Benchmark for C8H7FO3 (C2)

Volume
- calculated, r2SCAN+rVV10: 9.45 Å³/atom
- expt.: 9.86 Å³/atom (122 K, diffraction)